Simulation summary

HISS predicts that NbCoGa2 (space group P4/mmm, #123) (lattice fixed to that of VCoGa2) has a density of states within about 0.2 eV of the Fermi level of 0.239 states/eV per atom, a spin polarisation near the Fermi level of -26.60 % and a largest spin moment on one atom of 1.197 μB.

r²SCAN gives CaMgAg2Zn (space group F222, #22) (remark: doubtful: two programs disagree under PBEsol) a lattice constant c of 12.47 Å.

SevenNet-0+D3(BJ) (machine-learned potential) predicts that YHfSbO6 (space group P312, #149) has a formation energy of -2.85 eV per atom.

r²SCAN predicts that LaPdInGa2 (space group I-4m2) (on the lattice of LaPdHgGa2) (remark: without LO-TO splitting) has a highest zone-center phonon of 246 cm⁻¹.

PBEsol gives SrAlSiP3 (space group P21, #4) a theoretical band gap of 1.53 eV.

PBEsol predicts that La2GeMoO8 (space group I-4, #82) ((001) plane strained biaxially by +0.8%) has an energy relative to the unstrained cell of 1.208 meV/atom and a mean in-plane stress, positive in tension of 1.793 GPa.

LDA (VWN) predicts that theta-TaN (space group P-6m2, #187) ((10-10) plane strained biaxially by +1.5%) has a density of states within about 0.2 eV of the Fermi level of 0.034 states/eV per atom.

r²SCAN predicts that KRbSrZn2Se4 (space group Cm, #8) has a formation energy of -1.39 eV per atom.

mBEEF predicts that TaNb2Mo3 (space group Cmmm, #65) has a volume of 16.3 Å³ per atom.

r²SCAN gives MgSc2Ga (space group P4/mmm, #123) (remark: doubtful: two programs disagree under PBEsol) a Drude plasma energy (along c) of 3.746 eV.

r2SCAN+rVV10 predicts that AgGaTe2 (space group P3m1, #156) (lattice fixed to that of InGaTe2) has a density of states within about 0.2 eV of the Fermi level of 0.715 states/eV per atom.

PET-OMat-S (machine-learned potential) predicts that Y2ZrC2N (space group C2/m, #12) has a bulk modulus of 157 GPa.

r²SCAN predicts that In3GaPSb3 (space group Pm) (+1.5% shear strain between [001] and [010]) has a mean distance to the nearest neighbour of 2.631 Å, a shortest distance from P to its first shell of neighbours of 2.451 Å and a longest distance from P to its first shell of neighbours of 2.672 Å.

PBEsol gives LaInAlGe2 (space group P3m1, #156) a formation energy of -0.41 eV per atom.

LDA predicts that BiSbAs2 (space group R3m) (+1% uniaxial strain along [1-100]) has a lowest optical phonon at the zone centre (negative if imaginary) of 50.49 cm⁻¹.

optB88-vdW predicts that AgCuIn2Bi2 (space group F222, #22) has a volume of 24.4 Å³ per atom.

HSE06 predicts that Ag2CuNbTe4 (space group P-42m) has a theoretical smallest direct gap of 1.995 eV.

PET-OMAD-S (machine-learned potential) predicts that Hf2MnRh (space group P4/mmm, #123) has an elastic constant C44 of 64.08 GPa, a Poisson's ratio (Hill average) of 0.317, a longitudinal speed of sound in a polycrystal of 4.501 km/s, a transverse speed of sound in a polycrystal of 2.328 km/s and an elastic Debye temperature of 308.5 K.

vdW-DF3-opt1 gives AgHgBiF6 (space group P3, #143) an electron effective mass of 2.15 electron masses.

r2SCAN-L gives Y3O (space group P6322) (on the lattice of Sc3O) a density of states within about 0.2 eV of the Fermi level of 1.054 states/eV per atom.

r2SCAN+D3(BJ) gives Cd5OS4 (space group I-4m2, #119) an electron effective mass of 0.14 electron masses.

PET-OMAD-S (machine-learned potential) predicts that La2Ag4ZnIn3 (space group Amm2) (remark: without LO-TO splitting) has a highest zone-center phonon of 220 cm⁻¹.

r2SCAN+SOC predicts that TiV2Si6 (space group C222, #21) has a volume of 13.0 Å³ per atom.

r2SCAN+SOC predicts that CaLaAl2Si2 (space group C2/m, #12) has a density of states within about 0.4 eV of the Fermi level of 0.411 states/eV per atom.

HSE06 gives BeHg3S4 (space group P-43m, #215) a theoretical smallest direct gap of 1.529 eV and a hole mass (harmonic mean over directions) of 0.855 m_e.

HSE06 gives RhCuAl (space group P-3m1) a formation energy of -0.71 eV per atom.

r2SCAN+SOC gives LaGaSiN (space group P4/nmm, #129) a formation energy of -0.77 eV per atom.

PET-OMat-S (machine-learned potential) predicts that Hf4NbMoC6 (space group C2/m) has a volume of 11.9 Å³ per atom.

revTPSS gives NaCl-type InP (uniaxially strained by -1.5% along [111]) a volume of 20.5 Å³ per atom. When unstrained InP (F-43m) is measured, the volume is 25.27 Å³/atom (diffraction).

PBEsol gives K2Li3I5 (space group C2/m) (+3.6% shear strain between [001] and [010]) a lowest optical phonon at the zone centre (negative if imaginary) of 34.51 cm⁻¹.

r²SCAN predicts that ordered GaP0.5Sb0.5 (space group R3m, #160) (uniaxially strained by -2.4% along [0001]) has a volume of 24.1 Å³ per atom.

vdW-DF-C09 predicts that In2AlSbAs2 (space group P3m1, #156) (remark: doubtful: it includes the strain energy of another functional's geometry) has a formation energy of -0.17 eV per atom.